First-principles data

crystal	symmetry	system	observed	theory	remark	result
HfZrN2Br2	-	two-dimensional (2D) nanosheet, uniaxial strain ε_yy = +1.5%, y in-plane and ⊥ shortest lattice vector	-	DFT-PBE	-	hole eff. mass (directional harmonic avg.) 1.522 mₑ
MgZnO2	P3m1, no. 156	-1% (0001) biaxial strain	-	rigid-ion Morse (force field)	-	E_strain 1.201 meV per atom; mean biaxial stress (tension positive) -1.667 GPa
NbOCl3	P-421m, no. 113	-	volume 23.43 Å³/atom (diffraction)	rev-vdW-DF2	-	mean atomic volume 22.8 Å³/atom
ScSbGa4Al2N8	I-4m2, no. 119	-	-	PET-OMAD-S (machine-learned potential)	without LO-TO splitting	ω_max(Γ) 661 cm⁻¹
Na5MnSO2	P4/mmm, no. 123	-	-	DFT-PBEsol	-	magnetic moment 0.44 μ_B/atom
Zr2AlC MAX phase	P63/mmc, no. 194	under 3 GPa	-	DFT-PBE	-	N(E) within ~0.2 eV of E_F 0.347 states/eV per atom
MgAl2CGe	P3m1	at 4.5 GPa	-	WC	-	N(E) within ~0.2 eV of E_F 0.161 states/eV per atom
Fe2Ni	Fd-3m, no. 227	-	-	DFT-r2SCAN	-	magnetic moment 1.99 μ_B/atom